First-principles data

CoPt in R-3m, at 9 GPa / SCAN / density of states within about 0.2 eV of the Fermi energy: 0.806 states/eV per atom / mean magnitude of the group velocity on the Fermi surface: 4.669 10⁵ m/s / electron spin polarization in an energy window around EF: -60.92 % / highest spin magnetic moment among all atomic sites: 2.008 μ_B [measured: CoPt (P4/mmm) at ambient pressure: ordered moment = 1.7 μB (powder, for Co, neutron diffraction)]
In3GaS4Te2 in Cm, at 4.5 GPa / r2SCAN meta-GGA (remark: doubtful: the average over energy may be far from the value at the Fermi level itself, and can even change the other way) / density of states within about 0.2 eV of the Fermi energy: 0.054 states/eV per atom
CH₈N₄O₄Te in P1̄, triclinic / r²SCAN+D3(BJ) / me*: 1.00 m0
HfSi₄C₄Sn in Cm, monoclinic, (001) plane strained biaxially by +3% / r2SCAN meta-GGA / cell volume per atom: 14 A^3/atom
LaMnGe in P4/nmm / DFT (PBEsol) / calculated band gap Eg: 0.0 eV
NiAs-type AlAs in P63/mmc, -1% uniaxial strain along [0001] / DFT (PBEsol) / cell volume per atom: 18 A^3/atom [measured: unstrained AlAs (F-43m): volume = 22.67 Å³/atom (diffraction)]
BaSe2Mo2O11 in Cmc21, +0.75% biaxial strain in the (010) plane / r2SCAN meta-GGA / harmonic mean of the directional hole effective masses: 3.765 m0
HfPd₂Se₆ in C2/m, monoclinic, (010) plane strained biaxially by +1% / rVV10 / density of states within about 0.2 eV of the Fermi energy: 0.188 states/eV per atom / strain energy: 0.920 meV atom⁻¹ / ⟨σ∥⟩ (tension positive): 0.644 GPa